First-principles data

[PBE0@PBE] monoclinic gallium telluride (space group #12), ultrathin sheet, thickness 1 layer: calculated minimum direct band gap = 2.667 eV; vs experiment: GaTe (C2/m): band gap = 1.67 eV (nanostructure, 4 layers, room-temperature photoluminescence peak)
[DFT-HSE06] trigonal cesium antimony bromide: calculated largest energy gap near the Fermi level = 2.594 eV, calculated electronic gap between occupied and empty levels = 2.594 eV; vs experiment: optical gap = 2.52 eV (powder, absorption edge)
[PBE+D3(BJ)] ordered W0.75Mo0.25SSe (space group #8): calculated largest energy gap near the Fermi level = 0.786 eV, calculated electronic gap between occupied and empty levels = 0.786 eV
[DFT-PBEsol] ordered InP0.5As0.5 (space group #156), (11-20)-oriented surface, 6.3 Å thin film: electron affinity χ = 4.30 eV
[DFT-PBE] TaNbRu5Co (space group #71), Zr substitutional on Nb (Zr(Nb)), 1/4 substitution: N(E) within ~0.4 eV of EF = 1.152 states/eV per atom
[DFT-r2SCAN] ordered Hf0.5Zr0.5SiO4 (space group #119), neutral Si vacancy (V(Si)) (site 2 of 2), 36-atom host supercell: total spin moment ms of the cell = 4 μ_B, largest atomic spin magnetic moment = 0.831 μ_B
[DFT-PBEsol] FeCo2Si (space group Fm-3m), (110) surface, 5.9 Å film: work function = 4.94 eV
[LAK] wurtzite AlN (space group P63mc), (10-10) surface, 5.4 Å film (remark: doubtful: it includes the strain energy of another functional's geometry): specific surface energy = 2.14 J/m2